At the PW91 level, substitutional Fe on the Ga site in trigonal ordered Ga₀.₂₅Al₀.₇₅N (P3m1) (substitution level 1/4) shows a net spin moment of the cell of 5 μB and a largest spin moment on one atom of 3.654 μB.
At the PBE+D4 level, a 2D slab of tetragonal LaBiO₂I₂ (P4mm) (thickness of 2 layers) (remark: doubtful) shows an ionization potential of 6.40 eV.
According to revTPSS, a sheet of B4C2SeS (remark: doubtful: it includes the strain energy of another functional's geometry) has an energy of mixing from B2CSe and B2CS as such sheets of -4.810 meV/atom.
According to r2SCAN meta-GGA, the (010) surface of MgGeP2 (Pna21) (12.2 Å film) has an electron affinity of 4.02 eV.
At the DFT (PBE) level, trigonal ordered CdSe₀.₃₇₅S₀.₁₂₅Te₀.₅ (P3m1) (remark: doubtful: it includes the strain energy of another functional's geometry) shows an energy of mixing from Cd2STe and Cd2SeTe in the P3m1 structure of 0.076 meV/atom.
At the LAK level, orthorhombic ordered Hf₀.₅Zr₀.₅NbW (Pmma) (remark: doubtful) shows a density of states within about 0.4 eV of the Fermi level of 0.812 states/eV per atom.
According to PET-OMAD-S (machine-learned potential), trigonal ordered Mg₀.₅Zn₀.₅Se (P3m1) has a volume of 24.2 Å³ per atom.
According to revPBE, a (110) slab of CdGeAs₂ (cadmium germanium diarsenide) (around 8 Å in thickness, indices relative to the ordered structure's axes) has an ionization potential of 4.86 eV.
According to r2SCAN meta-GGA, tetragonal ordered Ge₀.₇₅Sn₀.₂₅ (P4̄m2) has a density of states within about 0.4 eV of the Fermi level of 0.051 states/eV per atom.
At the DFT (PBE) level, the (100) surface of TaWO4 (Cmmm) (7.0 Å film) shows a work function of 4.84 eV.
According to DFT (PBEsol), rhombohedral AgBiS₂ (silver bismuth sulphide) (R3̄m) has a calculated band gap of 1.02 eV. Experimentally, AgBiS2 (alloy, Fm-3m) has a band gap of 0.98 eV (295 K, UV-Vis-NIR absorption).
According to HSE06 hybrid DFT, substitutional Al on the Si site (site 2 of 2) in trigonal HfSiC₂ (P3m1) (substitution level 1/8) has a calculated widest gap near the Fermi level of 0.990 eV, a calculated gap between filled and empty levels of 0.270 eV, a net spin moment of the cell of 1 μB and a largest spin moment on one atom of 0.204 μB.
At the GFN1-xTB (tight binding) level, W14TaMo (I-42m) shows a shear modulus (Hill average) of 77.05 GPa, a Young's modulus (Hill average) of 211.4 GPa, a highest zone-centre vibration of the computed cell of 405.9 cm⁻¹, an energy of mixing from W7Mo and W7Ta in the P-4m2 structure of -51.52 meV/atom and a Poisson's ratio (Hill average) of 0.372.
At the r2SCAN meta-GGA level, orthorhombic ordered Zn₀.₅Cd₀.₅InAlO₄ (Imm2) shows a volume of 11.7 Å³ per atom.
According to PBE+D3(BJ), hexagonal NbWS₂Se₂ (P6̄m2) has an energy of formation of -0.86 eV per atom.
According to optB88-vdW, the (112̄0) trigonal GaAl₂As₃ surface (P3m1) (slab thickness = 4.0 Å) has an ionization potential of 5.56 eV.